{"formula": "Cr₂W₂O₉", "sg": "#15", "xc": "r²SCAN", "net magnetic moment [μB/atom]": 0.00}
{"formula": "Cu2HfRuS5", "sg": "Pmn21", "xc": "r2SCAN+rVV10", "theoretical least direct gap [eV]": 0.55}
{"formula": "Cu3Ti2TaO8", "sg": "C2", "xc": "r²SCAN", "bulk modulus [GPa]": 118}
{"formula": "Co2Au2Se5", "sg": "P2/m", "xc": "r2SCAN+rVV10", "volume [Å³/atom]": 21.1}
{"formula": "Ti₂VCoZnSi", "sg": "#129", "xc": "r²SCAN", "remark": "the magnetic order is undecided", "net magnetic moment [μB/atom]": 0.25}
{"formula": "TiCrSn₄", "sg": "#180", "xc": "r²SCAN", "largest atomic moment [μB]": 3.22, "magnetisation [T]": 0.00, "size of the spin polarisation at Fermi level [%]": 0.00, "lead of parallel spins over the best other order [meV per magnetic atom]": -31.4}
{"formula": "LiHf₄As₃", "sg": "#162", "xc": "r²SCAN", "net magnetic moment [μB/atom]": 0.00}
{"formula": "Nb₂MoO₆", "sg": "#136", "xc": "r²SCAN", "net magnetic moment [μB/atom]": 0.00}
{"formula": "RbKAgO(NO₃)", "sg": "#29", "xc": "r²SCAN", "formation energy [eV/atom]": -0.93}
{"formula": "pyrochlore AgSbO₃", "xc": "HSE06", "theoretical least direct gap [eV]": 2.12, "experiment": "band gap = 2.3 eV (powder, spectroscopic ellipsometry)"}
{"formula": "CoNiSi", "sg": "#62", "case": "double counting: fixed, bands: r2scan, kelvin: 600", "xc": "r2SCAN+DMFT at 600 K with a fixed double counting", "magnetic ions' share of the states at the poorer edge of the gap by DMFT, taken as 0 if there is no gap or a wide band sets it [%]": 0.00}
{"formula": "Ba₂GeSiP₄", "sg": "#1", "xc": "r²SCAN", "density [g/cm³]": 4.05, "energy above competing phases [meV/atom]": 232, "cohesive energy [eV/atom]": 3.88}
{"formula": "NaCoTaO₄", "sg": "#7", "xc": "r2SCAN+U", "remark": "the magnetic order is undecided", "largest atomic moment [μB]": 2.46, "magnetisation [T]": 0.14, "lead of parallel spins over the best other order [meV per magnetic atom]": -43}
{"formula": "RuSiO₅", "sg": "#129", "xc": "r2SCAN+rVV10", "largest atomic moment [μB]": 0.75, "magnetisation [T]": 0.00, "size of the spin polarisation at Fermi level [%]": 0.00, "lead of parallel spins over the best other order [meV per magnetic atom]": -5}
{"formula": "MnCo₂Ga₃Ge₂", "sg": "#166", "xc": "r²SCAN", "remark": "the magnetic order is undecided", "largest atomic moment [μB]": 3.22, "magnetisation [T]": 0.00, "size of the spin polarisation at Fermi level [%]": 0.00, "lead of parallel spins over the best other order [meV per magnetic atom]": -2}
{"formula": "Pr₂Cd₃Sb₄", "sg": "#11", "xc": "r2SCAN+rVV10", "density [g/cm³]": 6.68, "energy above competing phases [meV/atom]": 30, "states at Fermi level [per eV per atom]": 0.16}
{"formula": "Cs₂NiO₃", "sg": "#57", "xc": "r²SCAN", "density [g/cm³]": 4.08, "energy above competing phases [meV/atom]": 8, "cohesive energy [eV/atom]": 3.69}
{"formula": "Cu4VO4", "sg": "Immm", "xc": "HSE06", "largest atomic moment [μB]": 0.81, "magnetisation [T]": 0.00, "lead of parallel spins over the best other order [meV per magnetic atom]": -8}
{"formula": "Sb2Te3", "sg": "R-3m", "xc": "GGA-PBEsol", "remark": "without spin-orbit coupling", "theoretical band gap [eV]": 0.00, "experiment": "band gap = 0.24 eV (rhombohedral tetradymite-type, 300 K, tunnelling spectroscopy)"}
{"formula": "YWN₃", "sg": "#61", "case": "no spin", "xc": "r²SCAN", "density [g/cm³]": 6.84, "cohesive energy [eV/atom]": 6.50}
{"formula": "PtSi2P4", "sg": "P-3", "xc": "r2SCAN+rVV10", "formation energy [eV/atom]": -0.39}
{"formula": "La₄NiAu₃", "sg": "#25", "xc": "PBEsol+DMFT at 600 K with a fixed double counting, paramagnetic", "paramagnet's gap by DMFT [eV]": 0.0, "mass enhancement by DMFT": 1.03, "electronic heat capacity coefficient γ by DMFT, per formula unit [mJ/(mol K²)]": 15.1, "largest instantaneous local moment along one axis by DMFT [μB]": 1.00, "paramagnet's largest lasting local moment along one axis by DMFT [μB]": 0.05}
{"formula": "PtF₃", "sg": "#2", "xc": "r2SCAN+rVV10", "theoretical band gap [eV]": 1.22}
{"formula": "TiSeF₈", "sg": "#14", "xc": "r2SCAN+rVV10", "formation energy [eV/atom]": -2.75}